Simulation summary

r2SCAN predicts that YCoIr4 [Cmmm] (under 2.5 GPa) has a volume of 16.2 Å³/atom.

PBEsol gives RbBiS2 [R3m] a volume of 28.1 Å³/atom.

PBEsol gives MnFe3Co3Pt [P4mm] (remark: not the ground state) a volume of 11.6 Å³/atom.

rVV10 gives V2Sn3Se10 [P-3m1] a volume of 24.7 Å³/atom.

SG4 gives Y3AlTe6 [R-3] a volume of 30.5 Å³/atom.

r2SCAN gives MoRu2Co [Pmm2] a volume of 13.1 Å³/atom.

PET-OMat-S+D3(BJ) (machine-learned potential) gives inverse perovskite LiSrH3 [Pm-3m] a volume of 10.4 Å³/atom.

r²SCAN+D3(BJ) gives C6H8N2O2 [P21/c] a volume of 8.4 Å³/atom. In experiments on it, the volume is 8.64 Å³/atom (173 K, diffraction).

PET-OMAD-S (machine-learned potential) predicts that Al3Ga3S6TeSe2 [Cm] (+1% equibiaxial strain in (001)) has a volume of 23.2 Å³/atom.

HSE06 predicts that CsFeI3 [P63/mmc] (moments aligned ferromagnetically) has a volume of 41.3 Å³/atom.

HISS predicts that HfMnAu6 [C2/m] (+3.6% uniaxial strain along [010]) has a volume of 17.8 Å³/atom.

HSE06 predicts that Pb5CdTe6 [P-3m1] (under 2 GPa) has a volume of 32.0 Å³/atom.